According to DFT-PBE, monoclinic Nb2Mo2Se5S (space group Pm) (+2.4% biaxial strain in the (001) plane, other dimensions held) has a mean NN distance of 2.542 Å, a smallest first-neighbour distance of selenium of 2.460 Å and a largest Se–ligand distance in the first coordination shell of 3.163 Å. According to DFT-PBE, rhombohedral GaP (space group R-3m) (remark: doubtful: it includes the strain energy of another functional's geometry) has an energy relative to wurtzite of 122.1 meV atom⁻¹. At the PET-MAD-S 1.6 (machine-learned potential) level, rhombohedral CSi7 (space group R3) (-0.8% biaxial strain in the (0001) plane) shows an atomic volume of 15.7 Å3/atom. According to DFT-PBE, Sc2Fe2In (space group P4/mbm) has an atomic volume of 18.0 Å3/atom. At the DFT-PBE level, B2 YMg (space group Pm-3m) shows an atomic volume of 27.5 Å3/atom. In the lab, it shows a volume of 27.65 Å³/atom (diffraction). At the PET-OMat-S (machine-learned potential) level, calcite-type VBO3 (space group R-3c) shows an incompressibility of 187 GPa. According to DFT-PBEsol, cubic Ni3O4 (space group Fd-3m) (+2.4% shear strain between [001] and [110]) has an electronic density of states near the Fermi level (within about 0.4 eV) of 0.632 states/eV per atom, an energy difference ΔE with respect to the unstrained lattice of 1.083 meV atom⁻¹ and a shear stress τ of 1.587 GPa. According to DFT-r2SCAN, rock-salt ThC (space group Fm-3m) (remark: without LO-TO splitting) has a highest optical phonon frequency at Γ of 115 1/cm. According to RPBE, monoclinic Ni3Sn2Bi2 (space group Cm) (+3% uniaxial strain along [100]) has an electronic density of states near the Fermi level (within about 0.2 eV) of 0.455 states/eV per atom. According to DFT (LDA), hexagonal Ge3Sn (space group P-6m2) has an atomic volume of 24.5 Å3/atom. According to DFT-PBEsol, orthorhombic Ta2CSi (space group Pmmn) (at 3 GPa) has an atomic volume of 13.7 Å3/atom. At the DFT-PBE level, tetragonal BaCaTi2O6 (space group P4/mmm) (at 12 GPa) shows a calculated minimum direct energy gap of 2.162 eV. According to PBE+D3, orthorhombic Ge2N2O (space group Imm2) (-3% uniaxial strain along [010]) has a CBM effective mass of 0.33 m0. According to DFT-PBEsol, trigonal In4ScAlAs5N (space group P3m1) has an E_f of -0.24 eV per atom. According to DFT-PBE, cubic In3GaAs4 (space group P-43m) (+1.6% uniaxial strain along [111]) has an atomic volume of 28.3 Å3/atom. At the DFT-PBEsol level, monoclinic GeSi2O6 (space group C2) shows a calculated VBM–CBM gap of 4.51 eV.